Formula  Space group  System  Method  Remark  Volume [A^3/atom]  measured
carbon bisulfide (CS<sub>2</sub>)  Cmce  at 1.5 GPa  r2SCAN+rVV10  -  22.0  -
Cu3Au-type Ni<sub>3</sub>Sn  -  -  DFT (PBEsol)  -  12.4  volume 13.03 Å³/atom (diffraction)
C10H10O2S2  C2/c  -1.5% biaxial strain in the (010) plane  HSE06+D3  -  10.4  unstrained C10H10O2S2 (C2/c): volume 10.54 Å³/atom (153 K, diffraction)
GaAl3B2N6  P3m1  -  DFT (PBEsol)  -  9.1  -
chalcopyrite AgAlS2  I-42d  -  vdW-DF-cx  -  21.3  volume 20.80 Å³/atom (diffraction)
Zr<sub>2</sub>Ta<sub>2</sub>Ge<sub>3</sub>  C2/m  -  DFT (PBEsol)  -  17.9  -
ZrIr<sub>6</sub>Al  P4/mmm  -2% uniaxial deformation along [001]  HSE06 hybrid DFT  -  14.5  -
Re<sub>3</sub>HfS<sub>4</sub>Te<sub>4</sub>  R3m  -  r2SCAN meta-GGA  -  23.1  -
Sn5S2Se2Te  R3m  -  HSE06 hybrid DFT  -  27.4  -
CaB2GeO6  R-3  -  DFT (PBEsol)  -  10.0  -
Fe3CuO  Pm-3m  -  DFT-LDA  -  10.1  -
CBr<sub>2</sub>Se<sub>4</sub>  Pna2<sub>1</sub>  at 0.5 GPa  rVV10  -  26.2  CBr2Se4 (Pna21) at ambient pressure: volume 26.82 Å³/atom (diffraction)
K3AsS4  I-43m  -  PET-MAD-S 1.6 (machine-learned potential)  -  28.2  -
TaMoFe<sub>4</sub>  P-3m1  (0001)-plane biaxial strain: -1.2%  DFT (PBEsol)  doubtful  11.9  -
K<sub>2</sub>Cu  P6/mmm  -  r2SCAN+SOC  -  35.9  -
Al<sub>5</sub>Ga<sub>2</sub>P<sub>6</sub>As  R3m  -  GFN1-xTB (tight binding)  -  21.8  -
chalcopyrite-type zinc tin diphosphide  -  (110)-plane biaxial strain: +1%  HSE06 hybrid DFT  -  23.1  -
Ru9Co  P-6m2  -  DFT (PBEsol)  -  13.1  -
ordered NaIn<sub>0.5</sub>Ga<sub>0.5</sub>Se<sub>2</sub>  I-4  -  N12-SX  -  28.6  -
Zn<sub>2</sub>Ti<sub>2</sub>SnO<sub>8</sub>  C2/m  -  DFT (PBEsol)  -  11.5  -
Mg<sub>2</sub>ZnTe<sub>3</sub>  Immm  -  r2SCAN+rVV10  -  25.1  -
Ti2BAs  Cmcm  -  DFT (PBEsol)  -  13.3  -
C<sub>4</sub>H<sub>6</sub>O<sub>2</sub>  Fdd2  at 2 GPa  rVV10  -  8.2  -
ordered Ag<sub>3</sub>OCl<sub>0.5</sub>Br<sub>0.5</sub>  Cmmm  -  MACE-MPA-0 (machine-learned potential)  doubtful  18.7  -